Simulation summary

Task: estimate the DFT (r2SCAN) result for zircon-type ScVO4 (I41/amd) (+3% biaxial strain in the (001) plane).
Answer: V/N 12.3 A^3/atom
Measurements on unstrained ScVO4 (I41/amd) find a volume of 11.72 Å³/atom (diffraction).

Q: What does DFT (PBEsol) give for tetragonal YAlO₂S (P4mm) ((001) plane strained biaxially by -3.6%)?
A: The absorption edge at α = 10 μm⁻¹ is 4.165 eV, the reflectance (589 nm) is 16.20 %, the refractive index at 589 nm is 2.347, the extinction coefficient κ (λ = 589 nm) is 0.000, the refractive index at 193 nm is 2.518 and the extinction coefficient κ (λ = 193 nm) is 1.257.

Task: estimate the evGW@r²SCAN result for orthorhombic Ca₂SnSe₄ (Cmmm).
Answer: calculated minimum direct band gap 1.879 eV and median energy of optical transitions 6.747 eV

Q: What does MACE-MPA-0 (machine-learned potential) give for rhombohedral Ta₃PtS₄Te₄ (R3m)?
A: The lowest optical phonon frequency at Γ (imaginary shown as negative) is 41.86 cm⁻¹.

Task: estimate the DFT (PBEsol) result for Fe2NiPdTe8 (C2/m) (on the lattice of Fe2PdPtTe8).
Answer: avg. NN distance r_NN 2.554 Å and ⟨d⟩ from the Ni site to its 6 NNs 2.596 Å

Task: estimate the BEEF-vdW result for tetragonal Zr₆In₂N (P4/mmm) (uniaxial [110] strain of +1%).
Answer: calculated bandgap 0.00 eV

Task: estimate the hybrid DFT (HSE06) result for trigonal ordered Ge₀.₅Si₄.₅C (P3m1).
Answer: D(E) averaged from about 0.4 eV below to about 0.4 eV above E_F 0.067 states/eV per atom

Q: What does MACE-MPA-0 (machine-learned potential) give for monoclinic ordered In₀.₈Ga₀.₂Sb₀.₄As₀.₆ (Cm)?
A: The V/N is 30.9 A^3/atom.

Task: estimate the DFT (PBEsol) result for rhombohedral BaSrRhGe (R3m) ((0001) plane strained biaxially by -2%) (remark: doubtful).
Answer: avg. Fermi velocity v_F 2.138 10⁵ m/s

Q: What does HSE06+D3 give for monoclinic C₇H₅IO₂ (P2₁)?
A: The V/N is 12.1 A^3/atom.
As measured, it has a volume of 11.98 Å³/atom (153 K, diffraction).

Q: What does rev-vdW-DF2 give for orthorhombic BaSrHfS₄ (Cmcm)?
A: The energy difference ΔE with respect to the I4mm ordered configuration is 0.965 meV per atom.

Q: What does DFT (r2SCAN) give for tetragonal W₅Mn₃ (I4/mmm) (remark: doubtful)?
A: The V/N is 14.5 A^3/atom.

Task: estimate the DFT (LDA) result for monoclinic InSe (C2/m) (remark: doubtful: the k-points may have missed a band edge, or a crossing of bands).
Answer: calculated minimum direct band gap 1.257 eV
In the lab, InSe (rhombohedral, R3m) shows a smallest direct gap of 1.35 eV.

Task: estimate the r²SCAN+rVV10 result for Pb3Sb2O8 (C2/m) (+3% biaxial strain in the (001) plane, other dimensions held).
Answer: avg. NN distance r_NN 2.036 Å, shortest Sb nearest-neighbour distance 1.911 Å and first-shell Sb bond distance (max.) 1.953 Å

Task: estimate the TPSS result for MgCd2Zn2O5 (C2221) (remark: doubtful: it includes the strain energy of another functional's geometry).
Answer: energy difference ΔE with respect to the I4̄m2 ordered configuration -4.735 meV per atom

Task: estimate the HSE06@PBE result for ZrSnSe2S2 (P-4) (at 6 GPa).
Answer: calculated minimum direct band gap 1.746 eV